DFT results

crystal & space group & method & result & experiment \\
\hline
A-site-ordered perovskite Cr4Cu3LaO12 & - & r2SCAN+U & magnetic moment 0.00 μB/atom & - \\
ordered Sn0.5Ge0.25Si0.25 & I-42d, No. 122 & HSE & computed smallest direct band-gap energy Eg,dir 0.59 eV & - \\
nickel osmium phosphide NiOs5P & P4/mmm, No. 123 & r²SCAN & cell volume per atom 13.8 Å3/atom & - \\
cesium sodium silver fluoride Cs2NaAgF6 & Fm-3m, No. 225 & r²SCAN & largest site-resolved magnetic moment 0.95 μ_B; magnetization 0.00 T; energy by which FM order is favored over the best competing order -5 meV per magnetic atom & - \\
manganese nickel nitride (Mn3NiN) & I4/mcm, No. 140 & r²SCAN & cell volume per atom 11.7 Å3/atom & Mn3NiN (Pm-3m): volume = 11.74 Å³/atom (diffraction) \\
U-W compound U2W & P6/mmm, No. 191 & GGA-PBE & magnetic moment 0.00 μB/atom & - \\
lithium orthotantalate (Li3TaO4) & P6_3mc, No. 186 & HSE & theoretical density 4.91 g/cc; decomposition energy (negative if stable) 28 meV per atom & - \\
KCoO2 & Pca21 & r2SCAN+U & computed smallest direct band-gap energy Eg,dir 2.00 eV & - \\